{"formula": "M'-LuTaO4", "sg": "P2/c", "xc": "DFT (r2SCAN)", "lattice constant a [Å]": 5.068, "b lattice parameter [Å]": 5.423, "unit-cell parameter c [Å]": 5.251, "theoretical density [g/cm3]": 9.719, "average distance from each atom to its closest neighbor [Å]": 1.972, "angle between the a and c axes of the conventional cell [°]": 96.13, "experimental value": "a = 5.237, b = 5.424, c = 5.058 Å (M'-type fergusonite, P2/a, ceramic, P2/a setting, powder XRD, on the paper's own axes); LuTaO4 (phase not stated): density = 9.75 g/cm³"}
{"formula": "InGaAlBSb4", "sg": "Cm", "xc": "PET-MAD-S 1.6 (machine-learned potential)", "cell volume per atom [A^3/atom]": 27.5}